Computed values

| formula | space group | case | theory | remark | result | observed |
|---|---|---|---|---|---|---|
| titanium chromium nickel antimonide (TiCrNi2Sb2) | R3m | - | SevenNet-l3i5 (machine-learned potential) | - | bulk modulus B 126 GPa | - |
| HfWS2Se2 | P3m1 | 1 + 1 superlattice | PBE+D3(BJ) | - | mean density of states in a window of roughly ±0.4 eV centred on EF 0.202 states/eV per atom | - |
| iron(II) bromide | - | freestanding sheet, two layers, parallel, Br over a deeper Br | LDA | - | net spin moment 1.33 μB/atom | - |
| Sc4AlGaN6 | P4/mmm | 1 + 1 superlattice | SCAN | - | theoretical energy band gap 0.76 eV | - |
| CuPt intermetallic | P4/nmm | 2 + 2 superlattice | GGA-PBE | - | V/N 13.8 A^3/atom | - |
| scandium indium nitride (ScInN2) | P3m1 | 3 + 3 superlattice | GGA-PBEsol | - | heat of formation -0.90 eV per atom | - |
| A-type yttrium oxide | - | - | PET-OMat-S+D3(BJ) (machine-learned potential) | - | V/N 13.5 A^3/atom | Y2O3 (Ia-3): volume 14.91 Å³/atom (diffraction) |
| niobium diselenide | - | freestanding sheet, two layers, turned 180°, Se over a hollow | GGA-PBE | - | work function 5.54 eV | - |
| platinum nickel germanide (PtNiGe2) | Pmn21 | - | GGA-PBEsol | - | mean density of states in a window of roughly ±0.4 eV centred on EF 0.312 states/eV per atom | - |
| C | - | sheet, two layers, parallel, C over C | r2SCAN+rVV10 | doubtful | work function 4.30 eV | - |
| cesium rubidium copper sulfide (CsRbCu2S4) | Amm2 | 1 + 1 superlattice | r²SCAN | - | heat of formation -0.70 eV per atom | - |
| cesium silver gold oxide (Cs2AgAuO2) | Amm2 | 2 + 2 superlattice | GGA-PBEsol | - | electron effective mass m* 1.03 mₑ | - |
| Al2PAs | R3m | - | GFN1-xTB (tight binding) | - | bulk modulus B 69 GPa | - |
| zirconium ditelluride | - | freestanding sheet | r²SCAN | - | work function 4.93 eV | - |
| Sb2Se2Te | - | freestanding sheet | LDA | - | E_vac − E_VBM 5.61 eV | - |
| In2TeSe | - | sheet, two layers, parallel, Se over Te | optB88-vdW | doubtful | electron affinity (EA) 3.90 eV | - |
| tantalum vanadium nitride (TaVN2) | Imm2 | - | PET-OMat-S (machine-learned potential) | - | heat of formation -1.21 eV per atom | - |
| InGaS2 | - | sheet, two layers, parallel, S over a hollow | PBE+D3 | doubtful | E_vac − E_VBM 5.71 eV | - |
| Janus SnSSe | - | - | PBE+D3(BJ) | - | length of lattice vector a 3.754 Å; c-axis length 5.910 Å; calculated density 5.288 g cm⁻³; average nearest-neighbour interatomic distance 2.643 Å; mean Se–neighbor distance (3 nearest neighbors) 2.699 Å | - |
| Ti2MoWSe2S2 | P3m1 | 1 + 1 superlattice | PET-OMAD-S (machine-learned potential) | - | single-crystal elastic constant C44 157.1 GPa | - |
| Fe2Pt4CuNi intermetallic | P4/mmm | 1 + 1 superlattice | MACE-MPA-0 (machine-learned potential) | not the ground state | heat of formation -0.20 eV per atom | - |
| LaAg2 | P6/mmm | - | GGA-PBEsol | - | mean density of states in a window of roughly ±0.4 eV centred on EF 0.787 states/eV per atom; Voigt–Reuss–Hill shear modulus 19.77 GPa; Hill Young's modulus EH 53.45 GPa; single-crystal elastic constant C11 120.9 GPa; single-crystal elastic constant C12 80.27 GPa; single-crystal elastic constant C13 50.18 GPa | - |
| Sb2Se3 | - | sheet, two layers, parallel, Se over a deeper Se | PBE+D3(BJ) | - | length of lattice vector a 4.013 Å; average nearest-neighbour interatomic distance 2.833 Å; thickness between the outermost atoms 16.28 Å; center-to-center interlayer distance 9.406 Å | - |
| BiSbTe3 | - | sheet, two layers, turned 180°, Te over Te | PBE+D3(BJ) | - | length of lattice vector a 4.285 Å; average nearest-neighbour interatomic distance 3.051 Å; thickness between the outermost atoms 18.77 Å; center-to-center interlayer distance 11.26 Å | - |